crystal, symmetry, case, measured, method, remark, result
ordered MoSe₀.₅Te₁.₅, Pm, -, -, r2SCAN+rVV10, -, density of states within about 0.2 eV of the Fermi level 0.242 states/eV per atom
Cu₂Si, P4/nmm, -, -, PET-OMat-S (machine-learned potential), -, bulk modulus 124 GPa
K₂HfF₄Br₂, C2/m, -, -, GGA-PBEsol, -, static dielectric constant 5.8
Ir₂Ag₃, R-3m, -, -, HSE12s, -, calculated band gap 0.00 eV
ZnInGaSe2STe, P1, -, -, GGA-PBEsol, doubtful, static dielectric constant 11.5
TaWMo₃, I4mm, -, -, optB88-vdW, doubtful: it includes the strain energy of another functional's geometry, formation energy -0.11 eV per atom
AlP, P42/mnm, +1.5% biaxial strain in the (100) plane, -, GGA-PBEsol, -, volume 21.6 Å³ per atom
ordered K₀.₅Na₀.₅CN, C2/c, -, K0.5Na0.5CN (phase not stated): refractive index = 1.465 (at 589 nm), GGA-PBEsol, -, mean electronic relative permittivity 2.202; long-wavelength refractive index (mean over directions) 1.484
ordered Ga₀.₅Al₀.₅P, P3m1, +3.6% shear strain between [1-100] and [0001], -, GGA-PBEsol, without LO-TO splitting, highest zone-center phonon frequency 439 cm⁻¹
SrCoO₆Cl, P312, -, -, DD-RSH-CAM, -, calculated band gap 5.98 eV
AgZn3, I4/mmm, -, -, HSE03+SOC, doubtful, mean Fermi velocity 10.52 10⁵ m/s
LiNbO3-type MgTiO₃, -, -, MgTiO3 (R-3): volume = 10.25 Å³/atom (diffraction), rSCAN, -, volume 10.1 Å³ per atom
MgNbVO2F8, Cm, -, -, DD-RSH-CAM, -, calculated band gap 8.47 eV
Hf₂SiO, P6₃/mmc, "+1.5% biaxial strain in the (0001) plane, other dimensions held", -, GGA-PBEsol, without LO-TO splitting, highest zone-center phonon frequency 434 cm⁻¹
KTaAs₂, I-42d, -0.8% biaxial strain in the (001) plane, -, DD-r2SCANH, -, calculated smallest direct gap 1.136 eV
hexagonal Pd₂Ge, P-62m, -, -, vdW-DF-cx, -, density of states within about 0.2 eV of the Fermi level 0.247 states/eV per atom
RbKAgTiOF₅, Imm2, -, -, SCAN, doubtful: it includes the strain energy of another functional's geometry, formation energy -2.94 eV per atom
ordered Ti₀.₅Hf₀.₅S₀.₅Se₁.₅, P3m1, at 1.5 GPa, -, PBEsol+DMFT, -, largest lasting moment of a d shell in the paramagnet 0.054 μB; largest instantaneous moment of a d shell 1.457 μB; mass enhancement of the quasiparticles 1.085
ordered Mg₀.₅Zn₀.₅Cl₂, I-4, -, -, GGA-PBEsol, doubtful, volume 27.8 Å³ per atom
WIr₂Rh, Cmcm, -, -, BEEF-vdW, -, volume 14.7 Å³ per atom
BeS, P-3m1, "-3% biaxial strain in the (0001) plane, other dimensions held", -, r2SCAN+D3(BJ), without LO-TO splitting, highest zone-center phonon frequency 662 cm⁻¹
ScMoN₃, Ama2, -, -, r2SCAN meta-GGA, -, formation energy -0.99 eV per atom
Ir₂ZnAl, P4/mmm, -, -, DFT-LDA, -, volume 13.0 Å³ per atom
BaMgPF, P4/nmm, -, -, r2SCAN meta-GGA, -, lowest optical phonon at the zone centre (negative if imaginary) 77.33 cm⁻¹; mean lattice thermal conductivity at 300 K 6.032 W/(m K); lattice thermal conductivity across the c axis at 300 K 7.389 W/(m K); lattice thermal conductivity along the c axis at 300 K 3.317 W/(m K); mean lattice thermal conductivity at 300 K with a single isotope of each element 6.119 W/(m K)